Computed values

ScNbRu2 in Fm-3m by GGA-PBE -> calculated band-gap energy 0.00 eV
AgAu in P4/mmm, #123, 1/1 superlattice by GGA-PBEsol -> D(E) averaged from about 0.4 eV below to about 0.4 eV above EF 0.244 states/eV per atom, isotropically averaged Drude plasma energy 8.362 eV, bare in-plane plasma frequency ωp,ab 8.371 eV, free-carrier plasma energy in the c direction 8.343 eV, ρ0λ averaged over transport directions 9.359 10⁻¹⁶ Ω m², bulk resistivity × MFP, basal plane 9.111 10⁻¹⁶ Ω m²; vs measured: Au0.5Ag0.5 (alloy, Fm-3m): plasma energy 9.02 eV (film, Drude term of a Drude plus two-critical-point model)
Ni2PtRuSi4 in Pm, #6, 2/2 superlattice by GGA-PBE -> density 8.108 g cm⁻³, mean nearest-neighbour (NN) spacing 2.357 Å, cell parameter a 5.495 Å, b 3.230 Å, unit-cell parameter c 12.14 Å, conventional unit cell angle β 90.06 °
Se2Ta, 2D sheet, parallel-stacked bilayer with Se in the hollow position by LDA (VWN) -> D(E) averaged from about 0.2 eV below to about 0.2 eV above EF 0.803 states/eV per atom